compound, space group, system, method, remark, highest zone-center phonon [cm⁻¹], lab value
zinc-blende MgO, -, in the ZnO lattice, MACE-MPA-0 (machine-learned potential), without LO-TO splitting, 430, "unstrained MgO (rocksalt, Fm-3m): highest zone-centre phonon = 401 cm⁻¹ (powder, IR absorption)"
orthorhombic indium gallium aluminum nitride InGaAlN3, Imm2, -, DFT-PBE, without LO-TO splitting, 599, -
tetragonal tin silicide SnSi3, P-4m2, -1.5% (001) biaxial strain, GFN1-xTB (tight binding), without LO-TO splitting, 466, -
rhombohedral silver copper chloride AgCuCl2, R-3m, -, DFT-PBEsol, without LO-TO splitting, 218, -